When Al3 Co1 Cu3 in Imm2 is calculated with GGA-PBEsol, the maximum first-shell bond length around cobalt is 2.778 Å.
We ran PET-OMat-S (machine-learned potential) on KPd2O3 in R-3m (+1% biaxial strain in the (0001) plane) and found that its total energy per atom referenced to zero strain is 1.643 meV per atom and its average in-plane normal stress (+ tensile, − compressive) is 1.505 GPa.
When BaSrSnTiO6 in Pmmm is calculated with r²SCAN (remark: doubtful: it includes the strain energy of another functional's geometry), the formation energy from the elements is -3.0 eV per atom.
When N8 Si6 Sr1 in Imm2 (uniaxial [001] strain of -3%) is calculated with GGA-PBEsol, the average volume per atom is 12 Å³ per atom. When unstrained N8 Si6 Sr1 (Imm2) is measured, the volume is 11.64 Å³/atom (diffraction).
When Ag1 S3 in Im-3m is calculated with GGA-PBE, the formation energy from the elements is 0.3 eV per atom.
When Co1 Fe1 Nb2 S2 in Pm (with the lattice vectors of Nb2CoAlS2) is calculated with GGA-PBE, the density of states N(E) averaged over approximately EF ± 0.2 eV is 0.857 states/eV per atom, the spin polarization around the Fermi energy is -11.75 % and the maximum local spin moment is 2.505 Bohr magnetons.
When ordered Ta2.5Nb2.5Si3 in I-4 (under biaxial strain of +1.6% in the (001) plane) is calculated with AM05, the density of states N(E) averaged over approximately EF ± 0.4 eV is 0.410 states/eV per atom.
We ran GGA-PBE on Li4AgInSn2 in R-3m (-1.5% uniaxial strain along [11-20]) and found that its length of lattice vector a is 4.746 Å, its lattice constant c is 23.17 Å, its D_calc is 5.454 g/cm^3, its mean distance to the closest neighbouring atom is 2.831 Å, its minimum first-shell coordination distance d_min of Ag is 2.837 Å and its maximum first-shell bond length around silver is 2.882 Å.
We ran WC on ordered Ga0.25Al0.75N in P-43m ([001], [110] shear strain component = +5.4%) and found that its reciprocal of the direction-averaged inverse hole effective mass is 0.661 m_0.
When BaAgAs in P63/mmc (-1.5% biaxial strain in the (10-10) plane) is calculated with r²SCAN, the lattice constant c is 8.867 Å, the D_calc is 6.513 g/cm^3, the mean distance to the closest neighbouring atom is 2.918 Å, the minimum first-shell coordination distance d_min of Ba is 3.450 Å, the maximum first-shell bond length around barium is 3.493 Å and the out-of-plane strain normal to (10-10) is 0.840 %. Experimentally, unstrained BaAgAs (P63/mmc) has a = 4.613, c = 8.896 Å (diffraction).
We ran GGA-PBE on Al3 O6 V1 in R3 (under biaxial strain of -1% in the (0001) plane) and found that its magnetization M is 0.2 μB per atom.
When antimony(III) telluride in Pnma (under biaxial strain of +2% in the (100) plane) is calculated with r²SCAN0, the calculated lowest direct band-gap energy E_dir is 1.564 eV.
When Sr2HfNbO6 in I4/m (-2.25% biaxial strain in the (100) plane) is calculated with GGA-PBEsol, the density of states N(E) averaged over approximately EF ± 0.2 eV is 0.229 states/eV per atom, the total energy per atom referenced to zero strain is 14.98 meV per atom and the average in-plane normal stress (+ tensile, − compressive) is -8.158 GPa.
We ran GGA-PBEsol on ordered Sr0.25Ca0.75O in C2/m and found that its length of lattice vector a is 11.42 Å, its lattice parameter b is 3.439 Å, its lattice constant c is 5.977 Å, its D_calc is 3.906 g/cm^3, its mean distance to the closest neighbouring atom is 2.386 Å and its angle β between the conventional lattice vectors a and c is 100.1 deg.
When Al5 In1 in P2/m (uniaxial [001] strain of +2.4%) is calculated with GGA-PBE (remark: doubtful), the density of states N(E) averaged over approximately EF ± 0.2 eV is 0.370 states/eV per atom and the total energy per atom referenced to zero strain is 4.041 meV per atom.
When Cs3Rb2Cl5 in P4/mmm is calculated with DFT-LDA (remark: doubtful: it includes the strain energy of another functional's geometry), the formation energy from the elements is -2.1 eV per atom.